Calculated properties

Tl2MgNiAl4F18 (P-1), (001) surface | DFT (r2SCAN) | surface formation energy: 0.60 J m-2
Mg<sub>2</sub>TiO<sub>3</sub> (P6<sub>3</sub>/mmc), (10-12) slab | DFT (r2SCAN) | surface formation energy: 1.62 J m-2
ZnO (zinc oxide), temperature: 300 | hybrid DFT (HSE06) | κ<sub>ph</sub> at 300 K along the most thermally conductive direction, from the BTE at the HSE06 level: 58.56 W/m-K | orientation-averaged phonon thermal conductivity at 300 K excluding phonon-isotope scattering (BTE with the HSE06 hybrid functional): 62.88 W/m-K | relative contribution of four-phonon processes to the scattering of heat-carrying modes at 300 K, from the Boltzmann transport equation with HSE06: 12.0 % | phonon mean free path at 50% cumulative lattice thermal conductivity at 300 K (BTE, HSE06): 191.1 nm | κ<sub>lat</sub> (a axis, 300 K, HSE06 BTE): 55.77 W/m-K | b-axis lattice thermal conductivity at 300 K (HSE06, phonon BTE): 55.77 W/m-K [experiment: thermal conductivity 60 W/(m K) (wurtzite, in the basal plane)]
PbTa<sub>2</sub>O<sub>6</sub> (lead metatantalate) (R-3m) | DFT (r2SCAN) | magnetic moment per atom: 0.00 Bohr magnetons per atom
Na<sub>4</sub>Pd<sub>2</sub>O (I4/mmm), spin-orbit: if heavy | DFT (r2SCAN) | phonon-limited resistivity at 300 K along the most conductive direction (r2SCAN, with any spin-orbit correction): 6.09 μΩ·cm | resistivity along the most resistive direction divided by that along the least resistive (r²SCAN, any spin-orbit correction included): 4.56 | Ziman resistivity ρ<sub>e</sub>-ph at T = 77 K (r²SCAN plus SOC correction, if any): 1.57 μΩ·cm | d ln ρ<sub>e</sub>-ph/dT at T = 300 K (r2SCAN, SOC-corrected where applicable): 0.353 % per K | τ<sub>Drude</sub>(300 K): 25.4 fs | r2SCAN plasma frequency: 4.84 eV
Bi<sub>2</sub>Ti<sub>2</sub>O<sub>7</sub> (bismuth pyrotitanate) (Ima2) | r2SCAN+U | atomic volume: 13.0 Å3/atom
CdI2-type TiCl2 (P-3m1) | HSE06+D3 | heat of formation: -1.84 eV per atom [experiment: formation enthalpy -515 kJ/mol (CdI2 type)]
Ni<sub>2</sub>BeSi (Fm-3m) | DFT-PBEsol | magnetic moment per atom: 0.00 Bohr magnetons per atom
Au<sub>2</sub>SiTe<sub>3</sub> (Cmc2<sub>1</sub>) | r2SCAN+rVV10 | density: 7.68 g/cm³ | decomposition energy (negative if stable): 117 meV atom⁻¹ | E<sub>coh</sub>: 3.29 eV per atom
Zr<sub>3</sub>Te<sub>4</sub> (P-3m1) | r2SCAN+D4 | computed band gap E<sub>g</sub>: 0.00 eV
ICl<sub>3</sub> (iodine trichloride) (P2<sub>1</sub>2<sub>1</sub>2<sub>1</sub>) | HSE06+D3 | magnetic moment per atom: 0.00 Bohr magnetons per atom
inverse trirutile Cr<sub>2</sub>WO<sub>6</sub> | r2SCAN+U | rigidity modulus: 115 GPa | modulus of elasticity: 296 GPa
Zr<sub>2</sub>TiGeO<sub>8</sub> (I-42m) | r2SCAN, for one domain at 0 K | absolute c-axis piezoelectric strain coefficient d<sub>33</sub>: 0.0 pC/N
LaO<sub>2</sub> (I4/mmm) | DFT (r2SCAN) | largest site-resolved magnetic moment: 0.51 μB | μ<sub>0M</sub>: 0.24 T | spin polarization ratio at the Fermi energy (absolute value): 100 % | min(E<sub>non</sub>-FM) − E<sub>FM</sub>: 7 meV per magnetic atom
Ta<sub>3</sub>V<sub>5</sub>N<sub>10</sub> (Cmcm), (512) slab | DFT (r2SCAN) | work function φ: 4.41 eV
Mn<sub>3</sub>FeSi<sub>4</sub> (R3), (01-12) slab | DFT (r2SCAN) | surface formation energy: 1.86 J m-2
TlSr<sub>2</sub>LaHf<sub>2</sub>Zr<sub>2</sub>O<sub>12</sub> (P1), temperature: 300 | Boltzmann equation in the hybrid HSE06 | orientationally averaged κ<sub>ph</sub> at T = 300 K from the BTE with HSE06 force constants: 2.11 W/m-K | lowest directional lattice thermal conductivity at 300 K from the Boltzmann transport equation with HSE06: 2.01 W/m-K | ratio of largest to smallest principal lattice thermal conductivity at 300 K from the phonon Boltzmann equation at the HSE06 level: 1.11 | mean fractional phonon linewidth ⟨Γ/ω⟩ at T = 300 K from HSE06: 3.6 % | off-diagonal share of the lattice thermal conductivity at 300 K in an HSE06 BTE calculation: 26.07 %
Ni<sub>4</sub>VO<sub>4</sub>(PO<sub>4</sub>)F<sub>2</sub> (P2<sub>1</sub>/c) | r2SCAN+U | rigidity modulus: 50 GPa | modulus of elasticity: 132 GPa
Nb5MoGa2 (P-4m2) | DFT (r2SCAN) | density: 8.64 g/cm³ | decomposition energy (negative if stable): 88 meV atom⁻¹ | E<sub>coh</sub>: 5.64 eV per atom | N(E<sub>F</sub>): 1.30 per eV per atom
Y<sub>2</sub>GeI<sub>2</sub> (R-3m), temperature: 900, carriers: electrons, doping: 19 | AMSET, without screening, in r2SCAN with spin-orbit coupling | AMSET-calculated electron mobility μ<sub>e</sub> at 900 K: 16 cm²/Vs | n-type Seebeck coefficient S (10¹⁹ cm⁻³, 900 K, AMSET): -301 uV/K | maximum n-type power factor at 900 K (AMSET): 29.2 μW/(cm K²)
LiBa<sub>2</sub>Sr<sub>2</sub>CeCd<sub>4</sub>As<sub>7</sub> (R3m) | DFT (r2SCAN) | heat of formation: -1.03 eV per atom
Si5N6 (P21/m) | DFT (r2SCAN) | atomic volume: 13.4 Å3/atom
Ta2W3Si10 (I4/mmm) | Meep, on r2SCAN+rVV10 | extinction ratio of the wire-grid polariser at a wavelength of 365 nm: 63.5 dB | wire-grid polarizer transmittance at 365 nm: 57 %
Th<sub>5</sub>AlSi<sub>2</sub> (I4/mcm) | DFT (r2SCAN) (remark: the magnetic order is undecided) | largest site-resolved magnetic moment: 0.04 μB | μ<sub>0M</sub>: 0.03 T | spin polarization ratio at the Fermi energy (absolute value): 1 %
Mg2Hg (P4/nmm) | DFT (r2SCAN) | ratio of the second-largest to the largest principal plasma energy: 1 | integrated solar absorptance A<sub>sol</sub> of an optically flat surface: 19 % | luminous transmittance in daylight (10 nm film): 21 % | plasmonic figure of merit −ε′/ε″ at 300 nm: 2.17 | reflectivity at 300 nm: 76 % | reflectance difference between polarizations at 300 nm: 5 points
Be<sub>2</sub>GeO<sub>4</sub> (Pnnm) | DFT (r2SCAN) | κ<sub>L</sub> along the highest-κ direction at 300 K (r2SCAN, BTE): 40.34 W/m-K | phonon thermal conductivity divided by linear expansion coefficient at 300 K from r2SCAN: 3.22 MW/m
Ca<sub>2</sub>PbTi<sub>2</sub>Ta<sub>2</sub>O<sub>12</sub> (P1) | DFT (r2SCAN) | density: 6.58 g/cm³ | decomposition energy (negative if stable): 48 meV atom⁻¹ | E<sub>coh</sub>: 6.58 eV per atom
CrZrSbO<sub>6</sub> (P-31c), (10-12) slab | r2SCAN+U | ionisation energy: 6.00 eV
ZrSnO4 (Cmmm), temperature: 300 | hybrid DFT (HSE06) | phonon thermal conductivity along c at 300 K from Boltzmann transport calculations with the HSE06 hybrid functional: 41.21 W/m-K
LiAg<sub>2</sub>SbS<sub>4</sub> (I-42m) | DD-r2SCANH with spin-orbit coupling | minimum direct energy gap less the fundamental gap with the dielectric-dependent hybrid DD-r²SCANH: 0.00 eV
SnSO<sub>4</sub> (stannous sulfate) (Pnma) | DFT (r2SCAN) | atomic volume: 14.9 Å3/atom [experiment: volume 13.87 Å³/atom (diffraction)]
In<sub>4</sub>SeS<sub>3</sub> (Pmn2<sub>1</sub>) | TASK | computed TASK band gap indirectness (E<sub>dir</sub> − E<sub>g</sub>): 0.22 eV